Relaxed structures from a DFT study of interstitial Mo in Cu2O (Pn-3m)

They can include metastable forms and reference structures, such as a clean host or a free molecule. Learned potentials proposed many of the starting structures, and made any amorphous part.

A periodic cell (Cu36MoO18, charge +4), relaxed in HSE06:
55
Lattice="0 -4.2466 -8.4931 -8.4931 0 4.2466 -4.2466 8.4931 0" pbc="T T T"
O -3.167 0.951 -7.451
Cu -4.261 -2.041 -6.564
Cu -4.312 2.09 -6.563
Cu -6.395 4.286 -6.458
Cu -2.109 -0.141 -6.363
O -5.332 -0.859 -5.651
O -5.369 3.132 -5.478
O -9.61 3.124 -5.321
O -1.2 -1.284 -5.204
Cu -4.151 0.314 -4.775
Cu -6.273 -1.824 -4.408
Cu -8.377 -0.053 -4.261
Cu -6.353 2.077 -4.324
Cu -4.391 4.111 -4.279
Cu -10.641 2.056 -4.244
Cu -8.573 4.131 -4.192
Cu -8.163 -4.048 -4.127
Cu -2.409 -2.198 -4.09
O -7.279 0.954 -3.186
O -3.148 1.018 -3.202
O -6.951 -2.926 -3.033
O -3.478 5.024 -2.98
O -7.864 5.32 -2.941
Cu -4.082 -0.571 -2.634
Cu -8.397 1.993 -2.161
Cu -4.266 2.101 -2.159
Cu -10.913 3.631 -2.191
Cu -1.843 0.191 -2.073
Cu -6.569 4.25 -2.076
Mo -9.54 5.882 -2.072
Cu -8.431 -2.191 -1.999
Cu -4.327 6.32 -1.978
Cu -6.393 -0.026 -1.881
O -5.381 3.165 -1.154
O -9.472 3.054 -1.102
O -5.074 7.645 -0.932
O -5.524 -1.298 -0.725
Cu -6.376 2.038 -0.101
Cu -4.272 4.203 -0.082
Cu -8.565 4.272 -0.11
Cu -6.342 6.582 -0.11
Cu -8.564 -0.163 -0.003
Cu -4.293 -0.041 0.008
Cu -10.507 2.003 -0.018
Cu -2.002 2.124 -0.024
Cu -10.881 6.144 0.323
O -7.551 5.491 0.777
O -7.423 0.954 0.952
O -3.172 1.098 0.956
Cu -6.475 4.385 1.796
Cu -8.387 2.084 2.044
Cu -8.545 6.393 2.043
Cu -6.394 -0.049 2.095
Cu -10.679 4.097 2.211
O -9.406 3.148 3.143
